PET-OMat-S (machine-learned potential) predicts that Bi2 Mn1 Nb1 in P-3m1, trigonal has an E_f of 0.35 eV per atom.

DFT (r2SCAN) predicts that ordered Sn₀.₂₅Si₀.₂₅Ge₀.₅ in I-42d, tetragonal (ε_biax = +1.5% in the (001) plane) has a m_h* (harmonic average over directions) of 0.074 m₀.

DFT (r2SCAN) predicts that vacancy-ordered double perovskite Cs2TeCl6 in Fm-3m (+1% biaxial strain in the (001) plane) has a static dielectric constant of 6.8.

PET-OMat-S (machine-learned potential) predicts that Ni7 Si4 in P-6m2, hexagonal has a c44 of 45.65 GPa, a Poisson's ratio (Voigt–Reuss–Hill average) of 0.359, a longitudinal wave velocity of the polycrystalline aggregate of 6.267 km/s, an isotropic aggregate V_S of 2.939 km/s and a Debye temperature derived from elastic moduli of 436.5 K.

MACE-MPA-0 (machine-learned potential) gives ScTiCu2 in P4/mmm (-1.2% biaxial strain in the (001) plane) a strain-induced change in total energy of 1.825 meV per atom and an avg. in-plane stress (+ = tension) of -1.486 GPa.

DFT (PBE) gives ordered Sn₀.₅Ge₀.₂₅Si₀.₂₅ in C2/m, monoclinic (+4.5% biaxial strain parallel to (100), zero out-of-plane strain) an average nearest-neighbor distance ⟨d_NN⟩ of 2.618 Å, a minimum distance from Sn to its nearest neighbors of 2.735 Å and a maximum first-shell bond length around tin of 2.967 Å.

rev-vdW-DF2 gives TaNb2N3 in P-6m2 an E_f of -1.44 eV per atom.

revPBE gives L10 PdPt in P4/mmm, tetragonal (remark: without LO-TO splitting) a highest Γ-point phonon frequency of 202 1/cm.

LAK gives Nb1 O4 W1 in Cmmm, orthorhombic (at a pressure of 4 GPa) a theoretical energy gap of 0.00 eV.

DFT (PBEsol) predicts that Sr3AsSb in Pm-3m (at 1 GPa) (remark: doubtful: the gap is so narrow that the bands may be inverted) has a m_h* (harmonic average over directions) of 0.066 m₀.

DFT (PBEsol) gives ZrO2 in P42/nmc a unit cell dimension a of 3.585 Å, a lattice constant c of 5.178 Å, a theoretical density of 6.149 g/cc, an average nearest-neighbor distance ⟨d_NN⟩ of 2.074 Å, a minimum distance from Zr to its nearest neighbors of 2.074 Å and a maximum first-shell bond length around zirconium of 2.074 Å. As measured, ZrO2 (P42/nmc) has a = 3.596, c = 5.177 Å (diffraction) and a density of 6.1 g/cm³ (tetragonal, high-temperature form).

TPSS predicts that beta-Si₃N₄ (at a pressure of 8 GPa) has a theoretical energy gap of 4.63 eV. Experiment gives Si3N4 (amorphous) at ambient pressure a band gap of 5.0 eV (approximate value).

DFT (LDA) predicts that Cd1 Mg2 in Cmcm, orthorhombic (+2.4% [010] uniaxial strain) has a DOS near E_F (about ±0.2 eV) of 0.305 states/eV per atom, a strain-induced change in total energy of 3.451 meV per atom and a uniaxial stress (tension positive) of 2.104 GPa.

DFT (PBEsol) predicts that Pd in Fm-3m, cubic has a DOS near E_F (about ±0.2 eV) of 2.144 states/eV per atom, an average Fermi velocity of 2.951 10⁵ m/s, a directionally averaged bare plasma frequency of 7.440 eV and a directionally averaged resistivity–mean free path product of 4.080 10⁻¹⁶ Ω m². As measured, it has a plasma energy of 6.5 eV (crystalline, Drude range up to 0.16 eV, damping 0.16 eV, optical).

DFT (PBE) gives ordered HgSe₀.₅Te₀.₅ in P3m1, trigonal an E_f of -0.16 eV per atom.

DFT (PBEsol) predicts that B2 Mo1 in P6₃/mmc, hexagonal has a unit cell dimension a of 2.999 Å, a lattice constant c of 13.87 Å, a theoretical density of 7.226 g/cc, an average nearest-neighbor distance ⟨d_NN⟩ of 1.929 Å, a minimum distance from B to its nearest neighbors of 1.732 Å and a maximum first-shell bond length around boron of 1.845 Å. Experiment gives B2 Mo1 (AlB2 type, P6/mmm) a density of 7780 kg/m³, or 7.78 g/cm³.